crystal & space group & case & functional & calculated Eg [eV] & expt. \\
\hline
marcasite-type OsAs₂ & - & +0.5% biaxial strain in the (010) plane & HSE06@PBE & 1.21 & unstrained OsAs2 (Pnnm): optical gap 0.9 eV (298 K, diffuse reflectance) \\
CdZn₅S₅Se & P3m1, #156 & +2% biaxial strain in the (11-20) plane & HSE06@PBE & 1.94 & - \\
In2GaN2Sb & P3m1 & - & r2SCAN+rVV10 & 0.00 & - \\
BN & P-6m2 & - & GW (G0W0@PBE) & 5.95 & optical gap 6.04 eV (deep-UV cryogenic micro-photoluminescence of the exciton) \\